Calculated properties

In experiments on CdSiP2 (chalcopyrite, I-42d), the smallest direct gap is 2.75 eV (300 K, A, B, C transitions unresolved, electroreflectance) and the band gap is 2.1 eV (300 K). CdSiP2 in P41212 was studied in HSE, where its calculated smallest direct band-gap energy Eg,dir equals 1.91 eV and its calculated E_gap with SO coupling equals 1.91 eV. Within r2SCAN+rVV10, B3AsO6 in P212121 is found to have a modulus of elasticity in shear of 10 GPa and an E of 23 GPa. Within r2SCAN+U, a neutral O vacancy in columbite-type NiV2O6 in Pbcn is found to have a net moment change per monovacancy (ΔM_vac) of -2 μ_B. Within r²SCAN, Pb5HfSi4O15 in P1 is found to have a net magnetization of 0.0 μB/atom. orthorhombic perovskite NaPaO3 was studied in r²SCAN, where its ρ_calc equals 6.92 g/cm³, its decomposition energy ΔEd (compound minus competing phases) equals 10 meV atom⁻¹ and its crystal binding energy relative to isolated atoms equals 6.50 eV per atom. Within r2SCAN+rVV10, Tl3VO4 in P63 is found to have a ΔEf of -1.7 eV per atom. Within r2SCAN+rVV10, CsK(SH)(SeH) in P21/m is found to have a ΔEf of -0.9 eV per atom. ZrRe3N6 in P63/mcm was studied in r²SCAN, where its net magnetization equals 0.0 μB/atom. Na3NiAg2Sn3(30-31) in P-62m (no spin) was studied in r²SCAN, where its surface energy γ equals 0.6 J m⁻². Rb4Li4Cu2Ga2Se5S3 in C2 was studied in r²SCAN, where its compression modulus equals 27 GPa. Measurements on LiF (Fm-3m) find an optical gap of 12.61 eV (at an unstated temperature). Within HSE, LiF in P63/mmc is found to have a calculated energy gap of 11.5 eV. Within r²SCAN, Eu3Ni7B2 in R-3m is found to have a volume per atom of 14 Å3/atom. CsRb(SH)(SeH) in P21/m was studied in r2SCAN+rVV10, where its compression modulus equals 13 GPa. CsSc3O5 in Pmmm (no spin) was studied in r2SCAN+rVV10, where its calculated smallest direct band-gap energy Eg,dir equals 4.21 eV. Hf5N4 in I4/m was studied in r²SCAN, where its ΔEf equals -1.7 eV per atom. TiW2C2 in R-3m was studied in r²SCAN, where its net magnetization equals 0.0 μB/atom. Within r²SCAN, ThRu2B2(011) in Fddd is found to have a workfunction of 3.0 eV. CsPdSe in P21/c was studied in r²SCAN, where its ρ_calc equals 5.60 g/cm³, its decomposition energy ΔEd (compound minus competing phases) equals 46 meV atom⁻¹ and its crystal binding energy relative to isolated atoms equals 3.27 eV per atom. Within HSE, Zn7TlInGe7As16 in P1 is found to have a ΔEf of -0.2 eV per atom. Within r²SCAN, Mg3Cr2F12 in P21212 is found to have a modulus of elasticity in shear of 45 GPa and an E of 113 GPa. TiVRe10N6 in P3m1 (species: N2, start: crystal) was studied in r²SCAN, where its mass of N2 liberated in step 1 per unit mass of starting material equals 0.40 %. Rb3Bi2(PO4)3 in C2/c was studied in derived from HSE06, and from the study of self-trapping (r2SCAN, with the carrier's self-interaction removed), with any spin-orbit correction, where its calculated electron polaron level relative to the valence band maximum, with any spin-orbit correction to Eg equals 1.55 eV. Within r²SCAN, Zn9SnS10 in C2 is found to have a ΔEf of -0.9 eV per atom. Measurements on SnTe (Fm-3m) find a shear modulus of 20.8 GPa (isotropic average of measured elastic constants) and a Young's modulus of 51.2 GPa (ultrasonic pulse echo). Within r2SCAN+rVV10, SnTe in P213 is found to have a modulus of elasticity in shear of 13 GPa and an E of 32 GPa.